Within PBEsol, nickel germanide (Pmmn, #59) is found to have a room-temperature resistivity of 12 μΩ cm. In the lab, NiGe (Pnma) shows a resistivity of 14.6 μΩ cm (film, 73 nm, 295 K).

Y2CuNi (P4/mmm, #123) was studied in PBEsol, where its room-temperature resistivity equals 20 μΩ cm.